crystal, symmetry, case, experiment, theory, remark, result
spinel ZnGa2O4, "Fd-3m, No. 227", "+1.6% uniaxial strain along [001], other dimensions held", -, RS-DDH, -, calculated Eg (direct) 4.984 eV
double perovskite LiLa2NbO6, -, +1% uniaxial strain along [001], -, B1WC, -, calculated Eg (direct) 5.057 eV
Ba3Sc4O9, R-3, -, -, evGW0@r²SCAN, -, calculated Eg (direct) 5.777 eV
Li3TaO4, "Pmn21, No. 31", at 5 GPa, "Li3TaO4 (alloy, Fm-3m) at ambient pressure: smallest direct gap 4.95 eV (diffuse reflectance)", GLLB-SC, -, calculated Eg (direct) 6.732 eV
HgCl, I4/mmm, -, -, r²SCAN+D3(BJ), -, calculated Eg (direct) 3.337 eV
ordered PbSn3Se3.5S0.5, "Cm, No. 8", -, -, HSE06, -, calculated Eg (direct) 1.156 eV
BaSr2CaSb2O, "I4mm, No. 107", -, -, SCAN0, -, calculated Eg (direct) 2.378 eV
HfZr2S6, "P-3m1, No. 164", -, -, HSE06, -, calculated Eg (direct) 1.017 eV
NaBSe2, "I-42d, No. 122", -, -, M08-HX, -, calculated Eg (direct) 5.393 eV
CuPS3, "P42/mnm, No. 136", -, "band gap 2.2 eV (298 K, UV-vis diffuse reflectance)", HSE06, -, calculated Eg (direct) 2.557 eV; mh* (harmonic average over directions) 1.207 m₀
BaGa2P2O7, "R32, No. 155", on the lattice of BaGa2B2O7, -, r2SCAN, "doubtful: a control may not isolate what it is meant to, or may not be quite as described", calculated Eg (direct) 4.444 eV
LaScAl2O6, "P-3m1, No. 164", +0.5% uniaxial strain along [11-20], -, r2SCAN, -, calculated Eg (direct) 4.279 eV
Hf3Si4C7, "R3m, No. 160", on the lattice of Ti3Si4C7, -, HSE06, -, calculated Eg (direct) 1.584 eV
LiBiO2, "P63/mmc, No. 194", -, -, N12-SX, -, calculated Eg (direct) 3.482 eV; median of the optical transition energies 6.760 eV
In7Te10, "R32, No. 155", +0.75% biaxial strain in the (0001) plane, -, r²SCANh, -, calculated Eg (direct) 1.875 eV
ordered Ba0.25Ca0.75GeO3, "Pm, No. 6", -, -, HSE06, -, calculated Eg (direct) 3.041 eV
Y2GaAlN4, C2/m, -1% uniaxial strain along [010], -, r2SCAN, -, calculated Eg (direct) 2.132 eV
CTe2, "Pbcn, No. 60", at 1 GPa, -, r²SCAN+D3(BJ), -, calculated Eg (direct) 0.757 eV
LaLuO3, "P3m1, No. 156", -0.75% uniaxial strain along [11-20], "unstrained LaLuO3 (perovskite, Pnma): optical gap 5.6 eV", PBEsol, -, calculated Eg (direct) 4.332 eV
C8H8O2Se2, "P-1, No. 2", on the lattice of C8H8O2S2, -, HSE06+D3, -, calculated Eg (direct) 1.874 eV
HfSSe, -, sheet, -, HSE06@PBE, -, calculated Eg (direct) 2.646 eV
BaNiO3, P63mc, -, -, HSE06, -, calculated Eg (direct) 3.091 eV
CdIn4Se7, "C2/c, No. 15", on the lattice of CdGa4Se7, -, evGW0@r²SCAN, -, calculated Eg (direct) 1.456 eV
In2S3, "Cm, No. 8", -, "In2S3 (β, I41/amd): smallest direct gap 2.0 eV (300 K, optical)", GLLB-SC, -, calculated Eg (direct) 2.349 eV